Computed values

## hexagonal zinc molybdenum nitride (ZnMoN$_2$) (P6$_3$/mmc, hexagonal), biaxial ε$_∥$ = -0.75%, (10$\bar{1}$0) plane
PET-MAD-S 1.6+D3(BJ) (machine-learned potential) results
remark: without LO-TO splitting
highest Γ-point phonon frequency: 760 cm-1

## BFCl2 (Cmcm), at 6 GPa
PET-OMat-S+D3(BJ) (machine-learned potential) results
remark: without LO-TO splitting
highest Γ-point phonon frequency: 1224 cm-1

## monoclinic lanthanum aluminum telluride (LaAlTe$_2$) (Pm, monoclinic), ε = -3.6% along [001], all other strain components zero
LDA results
remark: without LO-TO splitting
highest Γ-point phonon frequency: 304 cm-1

## zinc-blende InP (F$\bar{4}$3m, cubic)
PBEsol results
remark: without LO-TO splitting
highest Γ-point phonon frequency: 295 cm-1
observed: highest zone-centre phonon = 304 cm⁻¹ (at room temperature, by Raman scattering, on a single crystal)

## orthorhombic KTlInNbTe$_4$ (I222, orthorhombic)
PET-OMat-S (machine-learned potential) results
remark: without LO-TO splitting
highest Γ-point phonon frequency: 259 cm-1

## rhombohedral Au$_5$Pb intermetallic (R32, rhombohedral)
EAM (force field) results
remark: without LO-TO splitting
highest Γ-point phonon frequency: 125 cm-1

## monoclinic Zr$_4$Fe$_2$Pd$_2$Bi$_3$Sb (C2, monoclinic)
PET-OMat-S (machine-learned potential) results
remark: without LO-TO splitting
highest Γ-point phonon frequency: 229 cm-1

## orthorhombic ordered BaSe$_{0.25}$Te$_{0.75}$ (Pmmm, orthorhombic)
PBEsol results
remark: without LO-TO splitting
highest Γ-point phonon frequency: 121 cm-1